We ran MACE-MPA-0 (machine-learned potential) on Sc3Au2Al4 (C2/m, #12) and found that its ΔHf is -0.6 eV per atom.
Experimentally, GeO (phase not stated) has a formation enthalpy of -261.9 kJ/mol, or -1.357 eV/atom (298.15 K, brown form). We ran LDA on GeO (Pca21, #29) (remark: doubtful: it includes the strain energy of another functional's geometry) and found that its ΔHf is -1.4 eV per atom.
We ran PBEsol on the (110) surface plane of RhGaSb (F-43m, #216) (6.5 Å film) and found that its surface energy per unit area is 1.0 J/m2.
We ran r2SCAN on a neutral Sb vacancy (site 3 of 3) in a sheet of Sb6STe8 (30-atom cell, from the pure elements) and found that its defect formation enthalpy ΔHf is 1.7 eV.
When the (010) surface plane of ordered CsCuS0.5Se0.5 (Amm2, #38) (10.7 Å film) is calculated with vdW-DF3-opt1 (remark: doubtful: it includes the strain energy of another functional's geometry), the surface energy per unit area is 0.3 J/m2.
When Ga2AlN3 (alloy, P63mc) is measured, the band gap is 4.09 eV (film, photoluminescence peak). We ran PBEsol+D3(BJ) on Ga2AlN3 (P31m, #157) and found that its theoretical largest energy gap near the Fermi level is 2.672 eV and its theoretical energy gap between occupied and unoccupied states is 2.672 eV.
When pyrite-type RuO2 is calculated with HLE17, the D(E) averaged from about 0.4 eV below to about 0.4 eV above EF is 0.559 states/eV per atom.
We ran HSE06 on a Nb-on-Ta substitution (NbTa) in orthorhombic LaTaO4 (1 in 4) and found that its theoretical largest energy gap near the Fermi level is 4.812 eV and its theoretical energy gap between occupied and unoccupied states is 4.812 eV.
We ran LDA on a neutral Ni interstitial in Co5NiSe8 (I-4m2) (28-atom cell) and found that its D(E) averaged from about 0.4 eV below to about 0.4 eV above EF is 0.602 states/eV per atom.
We ran r2SCAN on PbMgAsO4F (C2/c, #15) and found that its mh* (harmonic average over directions) is 1.853 m_e.
When VTiTaO6 (P42nm, #102) is calculated with r2SCAN, the maximum local spin moment is 1.580 μB.
When an Al-on-Mg substitution (AlMg) in CaMgCu (Pbcm, #57) (1 in 8) is calculated with LDA, the D(E) averaged from about 0.4 eV below to about 0.4 eV above EF is 0.513 states/eV per atom.
We ran MS-PBEl on DyCu2Si2 (I4/mmm, #139) (remark: doubtful: it includes the strain energy of another functional's geometry) and found that its ΔHf is -0.5 eV per atom.
We ran r2SCAN+D3(BJ) on a Pd-on-Cu substitution (PdCu) in AgCu2PS4 (Pmn21, #31) (25% Pd) and found that its total spin magnetic moment of the cell is 1 μB and its maximum local spin moment is 0.401 μB.
We ran PBEsol on TiWMoCo5 (Amm2, #38) and found that its magnetic moment is 0.1 μB per atom.
We ran r2SCAN on the (110) surface plane of Y5Bi4Se (I4/m, #87) (13.7 Å film) and found that its D(E) averaged from about 0.2 eV below to about 0.2 eV above EF is 0.257 states/eV per atom.